First-principles data

HSE gives MgTl2SiTe4 (I-42m) (-3% uniaxial strain along [100]) an atomic volume of 31.9 Å³/atom.
GW (G₀W₀@PBE) predicts that rock-salt NaH has a calculated band gap of 6.11 eV.
HISS predicts that C1 S2 Sc4 Se1 (P2/m) has a calculated band gap of 0.00 eV.
GGA-PBEsol predicts that Cd5 Mg1 S6 (C222) has a low-frequency dielectric constant of 9.1.
PBEsol+U gives Sn1 Te4 Tl2 Zn2 (C2/m) (remark: doubtful: the gap is so narrow that the bands may be inverted) a conduction-band effective mass of 0.18 m_e.
GGA-PBEsol gives Au1 O6 Sc1 Sr2 (Fm$\bar{3}$m) an atomic volume of 12.8 Å³/atom.
GGA-PBEsol predicts that zinc-blende BeS (F-43m) (-1% uniaxial strain along [001]) has an atomic volume of 14.1 Å³/atom.
SevenNet-0 (machine-learned potential) gives Ba1 S1 Se3 Sr5 Te2 (Cm) (-0.8% [100] uniaxial strain) (remark: without LO-TO splitting) a highest phonon wavenumber at q = 0 (without LO–TO splitting) of 180 1/cm.
SevenNet-0+D3(BJ) (machine-learned potential) gives C4O6 (P21/c) (remark: doubtful: it relaxed to a cell whose proportions differ from the given one's by over 8%) an atomic volume of 10.8 Å³/atom.
HSE predicts that Ca1 P3 (C2/m) has a calculated band gap of 0.96 eV.
HSE gives Ga4 P1 Sb3 (P$\bar{4}$3m) an atomic volume of 26.6 Å³/atom.
HISS+SOC gives Ag1 Cs1 Mg1 S2 (Cmme) (-1.5% isotropic strain within the (010) plane) a calculated band gap of 3.63 eV.
mBEEF predicts that Mg2 Mn2 Ti1 (I4/mmm) (remark: doubtful) has an atomic volume of 17.8 Å³/atom.
GGA-PBEsol gives Cu1 Mn2 Mo1 O6 (R3) a total magnetic moment per atom of 0.70 μB/atom.
HSE predicts that Ba1 Nb1 O6 Sc1 Sr1 (Cm) (+0.5% isotropic strain within the (001) plane) has a calculated minimum direct band gap of 4.364 eV.
DD-r2SCANH gives Al1 Na1 O8 Se2 (C2/m) a calculated band gap of 7.69 eV.
GGA-PBEsol predicts that Al2 As1 Ga2 P3 (P3m1) has an atomic volume of 20.9 Å³/atom.
optPBE-vdW predicts that M-type LuTaO$_4$ (-1% [001] uniaxial strain) has a strain energy per atom of 1.093 meV/atom and a σ$_{uniaxial}$ (tensile > 0) of -2.680 GPa.
LDA predicts that Ge1 K1 P1 (P3m1) has an atomic volume of 23.7 Å³/atom.
LAK gives O3 Sb1 Y1 (R3m) (remark: doubtful) a hole effective mass m$_h$* harmonically averaged over directions of 2.040 m_e.
r2SCAN+rVV10 gives dhcp Pd an avg. Fermi velocity v$_F$ of 2.439 10⁵ m/s, a ħω_p (directional average) of 5.880 eV, an ω$_p$ (basal plane) of 6.409 eV, a ⟨ρλ⟩ (orientational average) of 4.815 10⁻¹⁶ Ω m², a basal-plane resistivity scaling figure of merit (ρ$_{0λ}$) of 4.157 10⁻¹⁶ Ω m² and a ρλ along the c-axis of 7.048 10⁻¹⁶ Ω m². In experiments on Pd (Fm-3m), the plasma energy is 5.46 eV (Drude fit by eye to infrared optical constants) and the plasma energy is 5.5 eV.
optB86b-vdW predicts that Ag1 Cu1 In1 (P2$_1$/m) (using the CuInSn cell parameters) has a DOS near E$_F$ (about ±0.2 eV) of 0.350 states/eV per atom.
r2SCAN+rVV10 predicts that V1 W3 (I4/mmm) has an atomic volume of 15.1 Å³/atom.
PET-OMat-S (machine-learned potential) predicts that LuCoF6 (R-3) has an atomic volume of 15.7 Å³/atom.